Simulation summary

D03 Mn₃Si
functional: BEEF-vdW
enthalpy of formation: -0.34 eV atom⁻¹
experimental value: formation enthalpy -25.6 kcal/mol (298 K)

LuNi₂B₂C in I4/mmm, tetragonal
functional: r2SCANh
polycrystalline shear modulus G: 81.2 GPa
aggregate Young's modulus: 215 GPa
ν_iso: 0.325
single-crystal elastic constant C11: 302 GPa
single-crystal elastic constant C12: 169 GPa
single-crystal elastic constant C13: 147 GPa
experimental value: C11 293.9 GPa (77 K, ultrasonic phase method), C12 163.4 GPa (77 K, ultrasonic phase method)

C15 ZrCr₂
functional: PBE0
remark: in its own antiferromagnetic order
magnetic moment: 0.00 Bohr magnetons per atom

Cd₂SiO₄ in Fddd, orthorhombic
functional: r2SCAN
cell parameter a: 6.013 Å
unit-cell edge length b: 9.815 Å
length of lattice vector c: 11.871 Å
experimental value: a = 6.011 Å (single crystal, single-crystal X-ray diffraction, on the paper's own axes)

KF in Fm3̄m, cubic
functional: r2SCAN
cell parameter a: 5.318 Å
experimental value: a = 5.34 Å (rock-salt, powder X-ray diffraction)

gamma-Ag2WO4 in Fd-3m, on the r2SCAN structure
functional: B3LYP
computed smallest direct gap: 3.67 eV
experimental value: band gap 3.21 eV (powder, diffuse reflectance)

monoclinic CrS, structure from r2SCAN relaxation
functional: RPA
enthalpy of formation: -0.76 eV atom⁻¹
experimental value: formation enthalpy -155.6 kJ/mol (monoclinic, 298 K)

K₃NaSn₃Se₈ in P4/nbm, tetragonal
functional: RPBE
volume: 36.0 Å³ per atom

ThMn12-type TiBe₁₂
functional: optB86b-vdW
volume: 8.5 Å³ per atom

CaSi2B2O8 in Pnma
functional: HSEsol
remark: of the electrons alone, at long wavelengths
refractive index: 1.63
optical birefringence: 0.00498
experimental value: refractive index 1.633 (danburite, at 589 nm), size of the birefringence 0.006 (danburite, single crystal, at 589 nm)

chalcopyrite AgFeSe₂
functional: PBE
remark: in its own antiferromagnetic order
magnetic moment: 0.00 Bohr magnetons per atom

ErFeO3 in Pnma
functional: revPBE
remark: in its own antiferromagnetic order; 4f moments left out
magnetic moment: 0.00 Bohr magnetons per atom